DFT results

Within r2SCAN, trigonal Ga4B2As3Sb3 (P3m1) is found to have a volume per atom of 22.7 A^3/atom.

monoclinic Cd5SrO6 (C2/m) was studied in PBEsol, where its calculated electronic band gap equals 0.33 eV.

Within r2SCAN, tetragonal TaTi2Sb (P4/mmm) (with the lattice vectors of Ti2TaBi) is found to have a mean density of states in a window of roughly ±0.2 eV centred on E_F of 0.747 states/eV per atom and an average electron speed at the Fermi level of 3.326 10⁵ m/s.

B7P2As3Sb2 (R3m) was studied in r2SCAN, where its reciprocal of the direction-averaged inverse hole effective mass equals 0.288 m0.

Measurements on unstrained ZrS3 (ZrSe3 type, P21/m) find an optical gap of 2.2 eV (optical absorption). Within HSE06+D3(BJ), monoclinic ZrS3 (P21/m) (+1.5% [100] uniaxial strain) is found to have a calculated electronic band gap of 1.91 eV.

Within BEEF-vdW, orthorhombic Rh3AsP (I212121) (under biaxial strain of +2.4% in the (100) plane) is found to have a volume per atom of 15.4 A^3/atom.

Within AM05, cubic ZnAuGe (F-43m) is found to have a lowest optical phonon frequency at Γ (imaginary shown as negative) of 137.9 cm-1.

L12 Pd3Fe (Pm-3m) was studied in MACE-MPA-0 (machine-learned potential) (remark: without LO-TO splitting), where its ω_max(Γ) equals 207 cm-1.

Zn5S2Se3 (Imm2) (-1.2% uniaxial strain along [010]) was studied in PBEsol (remark: without LO-TO splitting), where its ω_max(Γ) equals 329 cm-1.

cubic PdRb2H6 (Fm-3m) (+0.8% [110] uniaxial strain) was studied in r2SCAN, where its E_strain equals 0.066 meV/atom and its uniaxial stress σ (positive in tension) equals 0.152 GPa.

MnCo4Cd2In (Pmmm) (on the lattice of MnCo4Al2In) was studied in SevenNet-l3i5 (machine-learned potential), where its lowest optical phonon frequency at Γ (imaginary shown as negative) equals 62.58 cm-1.

trigonal Sc2CH2 (P-3m1) ((0001) biaxial strain, ε_∥ = +1%, ε_⊥ = 0) was studied in PET-OMat-S (machine-learned potential), where its lowest optical phonon frequency at Γ (imaginary shown as negative) equals 193.3 cm-1.

Within PET-OMat-S (machine-learned potential), orthorhombic In2ZnAg (Amm2) (remark: without LO-TO splitting) is found to have an ω_max(Γ) of 156 cm-1.

Within HISS, tetragonal ordered Sn0.25Ge0.5Si0.25S2 (P-4) (remark: doubtful) is found to have a reciprocal of the direction-averaged inverse hole effective mass of 0.705 m0.

Within MACE-MPA-0 (machine-learned potential), monoclinic AlZnNi3Sr (P2/m) is found to have a ΔE_f of -0.28 eV per atom.

AcScTeO6 (P312) (-1% uniaxial strain along [0001]) was studied in HSE06, where its a-axis length equals 5.374 Å, its unit-cell edge length c equals 5.251 Å, its density equals 6.266 g/cm^3, its average nearest-neighbor distance ⟨d_NN⟩ equals 2.010 Å, its shortest Ac–neighbor distance in the first coordination shell equals 2.536 Å and its distance from actinium to the furthest atom in its first coordination sphere equals 2.536 Å.

In the lab, PbSe0.5Te0.5 (alloy, Fm-3m) shows a band gap of 0.3 eV (300 K, optical gap). tetragonal ordered PbSe0.5Te0.5 (I-42d) was studied in HSE06, where its calculated min. direct gap equals 1.005 eV.

Cu3AlNi2 (P3m1) was studied in r²SCAN+rVV10 (remark: doubtful), where its magnetization M equals 0.12 μB per atom.

Within WC, tetragonal Al2VZr (I4/mmm) (with the lattice vectors of TiVAl2) is found to have a mean density of states in a window of roughly ±0.2 eV centred on E_F of 0.599 states/eV per atom and an average electron speed at the Fermi level of 3.949 10⁵ m/s.

Within HSE06, tetragonal Zn3Cd2Rh (P4/mmm) is found to have a mean density of states in a window of roughly ±0.4 eV centred on E_F of 0.267 states/eV per atom.

Within HSE06+BSE, trigonal K4SeSO6 (P3m1) (under biaxial strain of -2% in the (0001) plane) is found to have a binding energy of the lowest zero-momentum exciton of 2.028 eV, a lowest optically allowed excitonic transition energy of 4.189 eV and a RI at 589 nm (incl. excitons) of 1.734.

orthorhombic AlCuNi (Amm2) was studied in r2SCAN, where its density equals 5.970 g/cm^3, its average nearest-neighbor distance ⟨d_NN⟩ equals 2.400 Å, its a-axis length equals 4.039 Å, its lattice parameter b equals 4.997 Å, its unit-cell edge length c equals 8.228 Å and its mean first-shell distance at the Al site equals 2.484 Å.

Within r2SCAN, tetragonal ordered Sn0.125Si0.875 (P-4m2) (under biaxial strain of +1.2% in the (001) plane) is found to have an out-of-plane strain normal to (001) of -0.915 %.

Within rMS-RPBEl, tetragonal Mg5O2Te3 (I-4m2) is found to have a reciprocal of the direction-averaged inverse hole effective mass of 0.572 m0.

Within PBEsol, hexagonal RhHfP (P-62m) is found to have a calculated electronic band gap of 0.00 eV.

NiAs-type ScTe (+3% [11-20] uniaxial strain) was studied in optB86b-vdW, where its mean density of states in a window of roughly ±0.2 eV centred on E_F equals 0.886 states/eV per atom.

As measured, Ag2O (cubic, Pn-3m) has a formation enthalpy of -31 kJ/mol (298 K). Within LDA, Ag2O (P42/mnm) is found to have a ΔE_f of -0.09 eV per atom.

Within v2-sregTM, trigonal SnSeTe (P-3m1) (under biaxial strain of +3% in the (0001) plane) (remark: doubtful) is found to have a mean density of states in a window of roughly ±0.2 eV centred on E_F of 0.655 states/eV per atom.

Within HISS, monoclinic RuW7 (C2/m) is found to have a calculated electronic band gap of 0.00 eV.

AsTe3 (P4/mmm) was studied in LDA, where its mean density of states in a window of roughly ±0.2 eV centred on E_F equals 0.506 states/eV per atom and its average electron speed at the Fermi level equals 13.00 10⁵ m/s.

monoclinic ZnLiRbS2 (C2/c) was studied in BEEF-vdW, where its volume per atom equals 23.1 A^3/atom.

Within HSE06, tetragonal AgPrO (P4/nmm) is found to have a mean density of states in a window of roughly ±0.2 eV centred on E_F of 0.087 states/eV per atom, a spin polarization ratio near the Fermi energy of -4.28 % and a maximum site-projected spin moment of 1.887 μB.